Q: What does r2SCAN+rVV10 give for tetragonal SrB₂C₂ [No. 140]?
A: The theoretical energy band gap is 0.53 eV.

Q: What does r2SCAN give for scheelite-type SrMoO₄?
A: The theoretical energy band gap is 4.16 eV.

Q: What does HSE06 give for orthorhombic InSnCl₃ [No. 63]?
A: The theoretical energy band gap is 2.60 eV.

Task: estimate the HSE06 result for rhombohedral KAgY₂S₄ [No. 166].
Answer: theoretical energy band gap 3.11 eV

Task: estimate the r2SCAN+rVV10 result for MgWP2 [R-3m].
Answer: theoretical energy band gap 0.13 eV

Task: estimate the HSE06 result for monoclinic NaHS [No. 11].
Answer: theoretical energy band gap 4.39 eV

Q: What does r2SCAN+rVV10 give for orthorhombic Ag₂Se [No. 63]?
A: The theoretical energy band gap is 0.36 eV.
Measurements on Ag2Se (β) find a band gap of 0.07 eV.

Q: What does HSE06 give for KClF [I4/mmm]?
A: The theoretical energy band gap is 4.37 eV.

Task: estimate the r2SCAN result for orthorhombic Y₃Pd [No. 62].
Answer: theoretical energy band gap 0.00 eV
When it is measured, the band gap is 0 eV (metallic, no gap).

Q: What does PBEsol give for tetragonal BaAg₂Ge₂ [No. 139]?
A: The theoretical energy band gap is 0.00 eV.

Task: estimate the r2SCAN result for monoclinic Rb₂PbGeCl₆ [No. 7].
Answer: theoretical energy band gap 2.84 eV

Q: What does r2SCAN give for rhombohedral Li₃Pt₂ [No. 166]?
A: The theoretical energy band gap is 0.00 eV.

Task: estimate the HSE06 result for orthorhombic NaCe₂N₃ [No. 71].
Answer: theoretical energy band gap 2.25 eV

Q: What does HSE06 give for tetragonal CuPS₃ [No. 136]?
A: The theoretical energy band gap is 2.24 eV.
When it is measured, the band gap is 2.2 eV (298 K, UV-vis diffuse reflectance).

Task: estimate the HSE06 result for cuprite Cu₂O.
Answer: theoretical energy band gap 1.96 eV
Experimentally, it has a band gap of 2.0 eV (cuprite).

Task: estimate the GW (G0W0@r2SCAN) result for Hg2SnS4 [I-4].
Answer: theoretical energy band gap 1.79 eV

Task: estimate the DD-r2SCANH with spin-orbit coupling result for CsRbMoSe4 [Pnma].
Answer: theoretical energy band gap 2.17 eV

Q: What does r2SCAN give for hexagonal Li₄Be₂AlGe [No. 187]?
A: The theoretical energy band gap is 0.00 eV.

Task: estimate the HSE06 result for orthorhombic LaCuO₃ [No. 62].
Answer: theoretical energy band gap 1.12 eV

Q: What does HSE06 give for scheelite HfGeO₄?
A: The theoretical energy band gap is 6.24 eV.

Task: estimate the r2SCAN+rVV10 result for tetragonal ordered Hg₀.₇₅Zn₀.₂₅Te [No. 121].
Answer: theoretical energy band gap 0.00 eV

Q: What does HSE06 give for monoclinic ordered SiTe₀.₅Se₁.₅ [No. 5]?
A: The theoretical energy band gap is 2.69 eV.

Q: What does PBEsol give for monoclinic Sr₂(CO₃)(SeO₃) [No. 6]?
A: The theoretical energy band gap is 4.11 eV.

Q: What does r2SCAN+rVV10 give for trigonal Mg₉Se₈I₂ [No. 164]?
A: The theoretical energy band gap is 3.08 eV.